Calculated properties

[TPSS] monoclinic AlGa3O6 (space group Cm), -0.75% biaxial strain in the (001) plane: calculated bandgap = 2.88 eV [measured: Al0.5Ga1.5O3 (alloy, monoclinic beta, C2/m): band gap 5.15 eV (film, XPS energy loss onset)]
[BLYP] monoclinic ScGaAl2N4 (space group Pm): atomic volume = 12.3 Å3/atom
[vdW-DF2] trigonal TaNbS2Se2 (space group P3m1) (remark: doubtful: it includes the strain energy of another functional's geometry): formation energy = -0.89 eV/atom
[PBEsol] NaCrSe2 (space group R-3m), +1.5% uniaxial strain along [1-100], other dimensions held (remark: doubtful): electron band mass = 0.37 m0
[TPSS] cubic HgSO4 (mercuric sulfate) (space group F-43m), at 8 GPa: directional harmonic mean hole mass ⟨1/mh*⟩⁻¹ = 4.445 m0
[LDA] rhombohedral Bi3SbS3Te3 (space group R3m), -1% uniaxial strain along [1-100]: electron band mass = 0.19 m0
[HSEsol] monoclinic PtTa2P3F3 (space group Cm): calculated direct band gap = 0.936 eV
[rev-vdW-DF2] alpha-SnO (space group P4/nmm), +1.5% biaxial strain in the (001) plane: cell parameter a = 3.903 Å, c-axis length = 4.783 Å, volumetric mass density = 6.139 g cm⁻³, average nearest-neighbour interatomic distance = 2.260 Å, shortest Sn–neighbor distance in the first coordination shell = 2.260 Å, maximum first-shell bond length around tin = 2.260 Å [measured: unstrained SnO (litharge type (B10), P4/nmm): a = 3.796 Å; unstrained SnO (tP4, P4/nmm): density 6.45 g/cm³]
[PBEsol] In2AlGaP2As2 (space group Fmm2): directional harmonic mean hole mass ⟨1/mh*⟩⁻¹ = 0.131 m0
[PBEsol] high-temperature tetragonal lanthanum cuprate, +3.6% biaxial strain in the (110) plane: average DOS within approximately ±0.2 eV of the Fermi level = 0.137 states/eV per atom, strain energy = 23.12 meV atom⁻¹, mean in-plane stress σ∥ (positive = tensile) = 7.639 GPa
[LDA] CdSb (space group Pbca): cell parameter a = 6.388 Å, b = 8.158 Å, c-axis length = 8.469 Å, volumetric mass density = 7.049 g cm⁻³, average nearest-neighbour interatomic distance = 2.773 Å, shortest Cd–neighbor distance in the first coordination shell = 2.773 Å [measured: a = 6.47 Å (300 K, on the paper's own axes), density 6.92 g/cm³ (300 K)]
[PBE] hexagonal Y10Ge3Si3 (space group P-62m), -1.5% uniaxial strain along [0001]: strain energy = 2.016 meV atom⁻¹, uniaxial stress (+ tensile, − compressive) = -1.696 GPa
[LDA] trigonal IrSe2 (iridium diselenide) (space group P-3m1), -1.2% biaxial strain in the (0001) plane: DOS at EF = 0.591 states/eV per atom, average electron speed at the Fermi level = 4.723 10⁵ m/s, strain energy = 4.222 meV atom⁻¹, mean in-plane stress σ∥ (positive = tensile) = -2.853 GPa
[HSE06@PBE] tetragonal SrCdF4 (space group P4/mmm): calculated bandgap = 6.19 eV
[PBE] tetragonal FePd2PtNi4 (space group P4mm), +2.25% uniaxial strain along [001]: atomic volume = 12.9 Å3/atom
[r2SCAN] tetragonal Al5P3As2 (space group I-4m2): formation energy = -0.70 eV/atom
[rev-vdW-DF2] graphite (C) (space group P63/mmc), -0.5% biaxial strain in the (0001) plane: atomic volume = 8.6 Å3/atom [measured: unstrained C (P63/mmc): volume 8.82 Å³/atom (diffraction)]
[SevenNet-0 (machine-learned potential)] monoclinic KNbO3 (potassium niobate) (space group C2/m): total energy with respect to the R3m structure = 82.53 meV atom⁻¹
[r2SCAN] orthorhombic NaLaZr2O6 (space group Pmma), Pmma order with 67% unlike pairs: atomic volume = 13.6 Å3/atom
[PBE] TcN (space group P63/mmc): formation energy = 0.08 eV/atom
[PBEsol] triclinic GeSSe (space group P1): volumetric mass density = 4.048 g cm⁻³, average nearest-neighbour interatomic distance = 2.285 Å, cell parameter a = 6.108 Å, b = 6.196 Å, c-axis length = 8.047 Å [measured: GeSSe (β): density 3.6 g/cm³ (after shock compression)]
[GLLB-SC] In2Sb2S3Te2Se, nanosheet, on the lattice of Bi2Sb2S3Te2Se: directional harmonic mean hole mass ⟨1/mh*⟩⁻¹ = 0.295 m0
[AM05] trigonal HfNb2N3 (space group P-3m1): average DOS within approximately ±0.2 eV of the Fermi level = 0.403 states/eV per atom
[PBEsol] rhombohedral Zn2HfSnO6 (space group R3), -0.8% biaxial strain in the (11-20) plane: strain energy = 1.476 meV atom⁻¹, mean in-plane stress σ∥ (positive = tensile) = -2.368 GPa